Computed values

formula & space group & system & theory & remark & result & experiment \\
\hline
CrB-type CaSi & Cmcm & - & r²SCAN & - & lattice constant a 4.5438 Å; lattice constant b 10.6964 Å; lattice constant c 3.9006 Å & a = 4.59, b = 10.795, c = 3.91 Å (diffraction, on the paper's own axes) \\
zinc-blende InP & F-43m & - & r²SCAN & - & lattice constant a 5.947 Å & a = 5.869 Å (cubic) \\
perovskite polymorph of BaTiO$_{3}$ & - & (001) film, +2% biaxial epitaxial strain, Amm2, a$_{pc}$ ≤ b$_{pc}$ & LDA & not checked against measurements & lattice constant a 4.027 Å; lattice constant b 4.027 Å; lattice constant c 3.882 Å; volume per formula unit 62.95 Å³; mean bond angle at the anions that join octahedra 172.0 degrees & - \\
planar-constrained hexagonal h-Al$_{0.67}$Sc$_{0.33}$N with 8.33% of the cations replaced by La & - & wz (0001) in-plane lattice, ε$_{∥}$ = -2%, 1 SQS, Al$_{28}$Sc$_{16}$La$_{4}$N$_{48}$ & r²SCAN+rVV10 & not checked against measurements & lattice constant a 3.263 Å; lattice constant c 4.733 Å & - \\
wurtzite AlN alloyed with Zn and Ta at 4.17% and 2.08% of the cation sites, respectively & - & σ = 0, single SQS configuration, Al$_{45}$Zn$_{2}$TaN$_{48}$ & LDA & not checked against measurements & lattice constant a 3.102 Å; lattice constant c 4.960 Å & - \\
wurtzite Al$_{0.75}$Sc$_{0.25}$N containing 12.5 at.% gadolinium relative to total cations & - & σ = 0, single SQS configuration, Al$_{30}$Sc$_{12}$Gd$_{6}$N$_{48}$ & HSE06 & not checked against measurements & lattice constant a 3.326 Å; lattice constant c 5.058 Å & - \\
AlN with dual cation substitution by Mg (4.17%) and V (2.08%) in the layered-hexagonal (h-BN-type) phase, layers held planar & - & σ = 0, single SQS configuration, Al$_{45}$Mg$_{2}$VN$_{48}$ & PBEsol & not checked against measurements & lattice constant a 3.311 Å; lattice constant c 4.154 Å & - \\
MgO in the rock-salt structure with Be occupying 2 of the 16 Mg sites in the cell & - & one quasi-random cell, (001) film clamped to the lattice of NbN, space group P1, pseudocubic axes a ≤ b & PBEsol & not checked against measurements & lattice constant a 4.376 Å; lattice constant b 4.391 Å; lattice constant c 4.068 Å; volume per formula unit 19.54 Å³; largest deviation of a cell angle from 90° 0.6 degrees & - \\